| Crystal | Space group | Case | measured | Method | Calculated band gap [eV] |
|---|---|---|---|---|---|
| cesium hexafluoroiodate(V) | R3̄ | biaxial ε∥ = +2%, (101̄0) plane | - | HISS | 5.8 |
| Ga₅P₂As₃ | I4̄m2 | - | GaAs0.6P0.4 (alloy, F-43m): band gap 1.91 eV (300 K) | PBE0 | 2.4 |
| TiRu₂Nb | Fm3̄m | - | - | HSE06 | 0.0 |
| indium monoselenide | Pnnm | keeping the InS lattice | unstrained InSe (hexagonal): band gap 1.32 eV (30 K) | r²SCAN | 1.1 |
| ZnHgS₂ | Pna2₁ | under biaxial strain of +2% in the (001) plane, other dimensions fixed | - | PBEsol | 0.6 |
| BaSrPt2Ni2 | Imm2 | - | - | HISS+SOC | 0.0 |
| calcium bromide | R3̄m | - | - | r2SCAN+D3(BJ) | 4.9 |
| Al₂NiCo | Cm | - | - | HSE06 | 0.0 |
| PdSe2 | P21/c | +1% biaxial strain in the (001) plane | unstrained PdSe2 (layered pentagonal, Pbca): band gap 0.5 eV (optical transmission and reflection) | rVV10 | 0.0 |
| stannite InZn₂CuS₄ | - | uniaxial [110] strain of +2.4%, laterally clamped | - | r2SCANh | 1.8 |
| MgCaLi₂Br₄Cl₂ | P1 | [010] axis strained uniaxially by +1% | - | MGGAC | 6.1 |
| NbPtSe₄ | P2/m | keeping the ZrNbSe₄ lattice | - | HSE06+D3(BJ) | 0.0 |